Computed values

1. Ga3AlN4 (P63mc): r²SCAN calculated smallest direct band-gap energy E_g,dir 2.98 eV; vs measured: Ga3AlN4 (alloy, P63mc): band gap 3.95 eV (film, 106 nm, 300 K, spectroscopic ellipsometry)
2. Li2YZr2N4 (R-3m): r²SCAN average volume per atom 11.5 Å^3/atom
3. MnSb2O4 (P42/mbc), temperature: 300: Boltzmann equation in PET-OMat, on a structure that the potential relaxed and DFT didn't off-diagonal share of the lattice thermal conductivity at 300 K in an MLIP-based BTE calculation 24.00 %, fractional four-phonon scattering rate Γ_4/Γ_tot of heat-carrying phonons at 300 K from the Boltzmann transport equation (BTE) using an ML interatomic potential 17.0 %, phonon mean free path at 50% cumulative lattice thermal conductivity at 300 K (BTE, machine-learning potential) 3.6 nm, aa component of the lattice thermal conductivity tensor at 300 K (phonon Boltzmann equation, ML interatomic potential) 1.36 W/(m K), lattice thermal conductivity along the b axis at 300 K from the Boltzmann transport equation with a machine-learning potential 1.36 W/(m K), phonon thermal conductivity along the c axis at 300 K from the BTE with an ML potential 1.87 W/(m K)
4. SrCaVMoO6 (P21): r²SCAN density 5.27 g/cc, ΔE vs. competing phases 28 meV atom⁻¹, crystal binding energy relative to isolated atoms 5.95 eV/atom, total DOS at the Fermi energy 0.20 per eV per atom
5. zircon-type YAsO4 (I41/amd), temperature: 300: r²SCAN r2SCAN BTE lattice thermal conductivity along c at 300 K 17.99 W/(m K)
6. In2Nb4O11 (R-3c): Meep, on r2SCAN with the gap of HSE06 wire-grid extinction ratio (ER) at λ = 248 nm 55.0 dB, wire-grid polarizer transmittance at 248 nm 40 %
7. LiAlP2Se6 (P-31c): HSE06+D3 average volume per atom 21.5 Å^3/atom
8. MgRu2Ir3 (P-62m): r²SCAN B_0 269 GPa